Calculated properties

Task: estimate the r²SCAN+U result for monoclinic BaLaCoO₄ [C2/m, No. 12].
Answer: volume 13.9 Å³ per atom

Q: What does r²SCAN+rVV10 give for monoclinic TiPN₃ [C2/c, No. 15]?
A: The volume is 9.8 Å³ per atom.

Task: estimate the PBE0 result for Ba2ZrReO6 [Fm-3m].
Answer: volume 13.9 Å³ per atom

When NaInI4 (P21/c) is measured, the volume is 42.34 Å³/atom (diffraction).
Q: What does r²SCAN+rVV10 give for monoclinic NaInI₄ [P2₁/c, No. 14]?
A: The volume is 41.0 Å³ per atom.

Task: estimate the r²SCAN+rVV10 result for Rb4LiCl5 [P2/m].
Answer: volume 28.2 Å³ per atom

Task: estimate the DFT-r2SCAN result for tetragonal ZrMn₂FePt₄ [I4/mmm, No. 139].
Answer: volume 15.3 Å³ per atom

Experimentally, Cl (Cmce) has a volume of 27.53 Å³/atom (22 K, diffraction).
Task: estimate the r²SCAN+rVV10 result for orthorhombic Cl [Cmce, No. 64].
Answer: volume 25.6 Å³ per atom

Q: What does DFT-r2SCAN give for Li2CrO3 [C2/m]?
A: The volume is 8.3 Å³ per atom.